Simulation summary

At the r²SCAN level, Ca1 O1 Se1 Zn1 in P63mc shows a volume of 18.7 Å³ per atom.

At the r²SCAN level, Co1 Ge2 Mn2 in I4/mmm shows a net magnetic moment of 0.00 μB per atom.

According to r²SCAN, MnNi3Ga in I4mm has a formation energy of -0.30 eV per atom.

At the r²SCAN level, Fe1 Ti1 in Pm-3m shows a net magnetic moment of 0.00 μB per atom.

According to r2SCAN+U, rock salt manganese monoxide has a volume of 11.0 Å³ per atom. Experimentally, it has a volume of 10.97 Å³/atom (diffraction).

According to r2SCAN+U, Co1 La1 Mn1 O6 in P312 (remark: the magnetic order is undecided) has a largest atomic moment of 2.50 μB, a magnetisation of 0.11 T and a lead of parallel spins over the best other order of -122 meV per magnetic atom.

At the r²SCAN level, Mn8 Na2 O9 in I-4m2 shows a net magnetic moment of 0.00 μB per atom.

At the r²SCAN level, neodymium orthochromite (NdCrO3) in Pnma shows a density of 7.05 g/cm³ and an energy above competing phases of -115 meV/atom. As measured, it has a density of 7.088 g/cm³ (perovskite, from unit-cell volume).

According to r²SCAN, pentlandite nonacobalt octasulfide (remark: the magnetic order is undecided) has a largest atomic moment of 0.23 μB, a magnetisation of 0.00 T, a size of the spin polarisation at Fermi level of 0.0 % and a lead of parallel spins over the best other order of 0.0 meV per magnetic atom.

At the r²SCAN level, Be1 Co5 Mn1 Si1 in P4/mmm shows a density of 7.66 g/cm³, a cohesive energy of 4.67 eV/atom and a states at Fermi level of 0.26 per eV per atom.

According to r²SCAN, F4 Li2 Mg1 in Imma has a capacity for Li of the first step of oxidation of 469 mAh/g and a capacity for Li of the first step of reduction of 469 mAh/g.

According to r2SCAN+U, rutile ferrous fluoride has a largest atomic moment of 3.45 μB, a magnetisation of 0.00 T and a lead of parallel spins over the best other order of -19 meV per magnetic atom. As measured, it has an ordered moment of 4 μB (for Fe, 23 K). As measured, FeF2 (amorphous) has a saturation moment per atom of 1.3 μB (film, approximate; saturated at high field, below 21 K, magnetization).

According to r2SCAN+U, layered LiCrO2 in R-3m has a net magnetic moment of 0.00 μB per atom.

At the r2SCAN+U level, Co1 Fe3 O6 in C2 shows a formation energy of -1.54 eV per atom.

At the r2SCAN+U level, F15 Fe2 Sc3 in P4/mmm shows a largest atomic moment of 4.08 μB, a magnetisation of 0.00 T and a lead of parallel spins over the best other order of -127 meV per magnetic atom.

At the r²SCAN level, high-temperature hexagonal barium monoaluminate shows a formation energy of -3.32 eV per atom. In the lab, BaAl2O4 (P63) shows a formation enthalpy of -2324 kJ/mol (298 K, Kubaschewski's thermochemical tables).